First-principles data

When SbGa<sub>5</sub>As<sub>6</sub> in P31m, trigonal is calculated with PET-MAD-S 1.6 (machine-learned potential), the bulk modulus is 54 GPa. As measured, GaN (P63mc) has a bulk modulus of 188 GPa (hexagonal). When wurtzite GaN in P63mc is calculated with LDA, the bulk modulus is 203 GPa. We ran PET-OMat-S+D3(BJ) (machine-learned potential) on AlGaInAs<sub>3</sub> in Cm, monoclinic and found that its bulk modulus is 63 GPa. When ReW<sub>7</sub> in P-4m2, tetragonal is calculated with PET-MAD-S 1.6 (machine-learned potential), the bulk modulus is 251 GPa. When M'-dysprosium tantalate is calculated with MACE-MPA-0 (machine-learned potential) (remark: not the ground state), the bulk modulus is 139 GPa. When Au<sub>5</sub>Pd<sub>3</sub> in P4mm, tetragonal is calculated with EAM (force field), the bulk modulus is 175 GPa. Experiment gives H2NiO2 (P-3m1) a bulk modulus of 88 GPa. When theophrastite (H<sub>2</sub>NiO<sub>2</sub>) is calculated with LDA+U, the bulk modulus is 87 GPa. Measurements on ZnS (P63mc) find a bulk modulus of 76 GPa (single crystal). We ran PBEsol+D3 on wurtzite zinc sulfide in P6<sub>3</sub>mc, hexagonal and found that its bulk modulus is 88 GPa. As measured, Ta (Im-3m) has a bulk modulus of 200 GPa. We ran GGA-PBEsol on body-centered cubic tantalum and found that its bulk modulus is 211 GPa. We ran PET-OMat-S (machine-learned potential) on In<sub>2</sub>AuPd<sub>2</sub> in P3m1, trigonal and found that its bulk modulus is 93 GPa. We ran GGA-PBE on ZrSSe in R3m, rhombohedral (remark: doubtful: differences from other cells or methods may come from unequal k-meshes, smearings or other settings) and found that its bulk modulus is 37 GPa. When cubic Laves phase Ir<sub>2</sub>Ca is calculated with vdW-DF2, the bulk modulus is 132 GPa. When zinc germanium nitride in R-3m, rhombohedral is calculated with GGA-PBEsol, the bulk modulus is 222 GPa. When C15 Pd<sub>2</sub>Ca in Fd-3m, cubic is calculated with GGA-PBEsol, the bulk modulus is 109 GPa. When TlAlPAs in Pmm2 is calculated with r²SCAN, the bulk modulus is 66 GPa. When Ge3Bi2Se3Te3 in C2/m is calculated with SevenNet-l3i5 (machine-learned potential), the bulk modulus is 43 GPa. We ran SevenNet-l3i5+D3(BJ) (machine-learned potential) on ScLuO<sub>2</sub>Br<sub>2</sub> in P4mm, tetragonal and found that its bulk modulus is 45 GPa. When B<sub>2</sub>SbAs in P-4m2, tetragonal (using the B<sub>2</sub>SbP cell parameters) is calculated with GGA-PBE, the bulk modulus is 155 GPa. We ran EAM (force field) on AlCuCo in P3m1, trigonal (remark: doubtful: it relaxed to a cell whose proportions differ from the given one's by over 8%) and found that its bulk modulus is 83 GPa. When VSiO4 in I41md is calculated with MACE-MPA-0 (machine-learned potential), the bulk modulus is 248 GPa. We ran MACE-MPA-0 (machine-learned potential) on Co<sub>3</sub>RhFe<sub>4</sub> in P4/mmm, tetragonal and found that its bulk modulus is 212 GPa. When MoCrB<sub>4</sub> in P-6m2, hexagonal is calculated with PET-OMat-S (machine-learned potential), the bulk modulus is 295 GPa. We ran GGA-PBE on In<sub>2</sub>TlP<sub>3</sub> in I-4m2, tetragonal and found that its bulk modulus is 54 GPa. We ran GGA-PBEsol on ordered Ga<sub>0.5</sub>Al<sub>0.5</sub>As in P3m1, trigonal and found that its bulk modulus is 71 GPa.